First-principles data

Q: What does SevenNet-0 (machine-learned potential) give for In2SiF6 in Fm-3m?
A: The lowest optical phonon at the zone centre (negative if imaginary) is 10.71 cm⁻¹.

Q: What does DFT-PBEsol give for Hf₂ZrTiSe₈ (hafnium zirconium titanium selenide) in I4̄2m, #121?
A: The formation energy is -1.01 eV per atom.

Q: What does PET-OMAD-S+D3(BJ) (machine-learned potential) give for SiO₂ (silica) in Fd3̄m, #227 (+1% biaxial strain in the (111) plane, other dimensions held)?
A: The energy relative to the unstrained cell is 3.660 meV/atom and the mean in-plane stress, positive in tension is 3.363 GPa.

Q: What does PET-MAD-S 1.6 (machine-learned potential) give for ZrPdSi2 in Pmn21 (-1% uniaxial strain along [001])?
A: The volume is 15.5 Å³ per atom.

Task: estimate the SevenNet-0 (machine-learned potential) result for LiCs₂SbI₆ in Fm3̄m, #225 (+0.75% biaxial strain in the (001) plane).
Answer: lowest optical phonon at the zone centre (negative if imaginary) -52.32 cm⁻¹

Q: What does DFT-r2SCAN give for W₇Co intermetallic in C2/m, #12 (remark: not the ground state)?
A: The volume is 15.4 Å³ per atom.

Q: What does DFT-PBEsol give for Pb2CGe in R3m?
A: The lattice constant a is 4.042 Å, the lattice constant c is 20.86 Å, the density is 8.424 g/cm³, the mean distance to the nearest neighbour is 2.408 Å, the shortest distance from Pb to its first shell of neighbours is 2.278 Å and the longest distance from Pb to its first shell of neighbours is 2.422 Å.

Q: What does DFT-PBE give for ZrMnSi (zirconium manganese silicide) in Pmc2₁, #26?
A: The largest spin moment on one atom is 2.090 μB.

Task: estimate the DFT (LDA) result for Si5C4Ge in R3m.
Answer: formation energy -0.01 eV per atom

Q: What does DFT-PBE give for zinc blende aluminum phosphide in F4̄3m, #216 (+3% uniaxial strain along [001], other dimensions held)?
A: The energy relative to the unstrained cell is 7.142 meV/atom and the uniaxial stress, positive in tension is 3.690 GPa.

Q: What does PET-OMAD-S (machine-learned potential) give for AgCu₁₁Al₄ intermetallic in P4̄m2, #115 (+1% biaxial strain in the (001) plane)?
A: The energy relative to the unstrained cell is 0.723 meV/atom and the mean in-plane stress, positive in tension is 0.890 GPa.

Task: estimate the DFT-HSE06 result for cinnabar mercury telluride (+0.75% biaxial strain in the (0001) plane).
Answer: computed smallest direct gap 0.943 eV
Measurements on unstrained HgTe (F-43m) find a band gap of 0 eV (a semimetal, at an unstated temperature).

Task: estimate the PET-OMat-S (machine-learned potential) result for GeSi₇ in R3, #146 (+2.4% biaxial strain in the (0001) plane).
Answer: energy relative to the unstrained cell 10.47 meV/atom and mean in-plane stress, positive in tension 3.546 GPa

Task: estimate the DFT-PBEsol result for Zn₅Mg₃S₇Se in P3m1, #156 (+1% biaxial strain in the (11-20) plane).
Answer: lattice constant a 3.906 Å, lattice constant c 25.74 Å, density 3.466 g/cm³, mean distance to the nearest neighbour 2.364 Å, shortest distance from Mg to its first shell of neighbours 2.411 Å and longest distance from Mg to its first shell of neighbours 2.468 Å

Task: estimate the DFT-PBE result for Na3OI in Pm-3m (-1.2% biaxial strain in the (001) plane).
Answer: energy relative to the unstrained cell 1.263 meV/atom and mean in-plane stress, positive in tension -0.761 GPa

Q: What does DFT-PBEsol give for AlGaS₃ (aluminum gallium sulfide) in C2/m, #12?
A: The mean electron effective mass is 0.60 electron masses.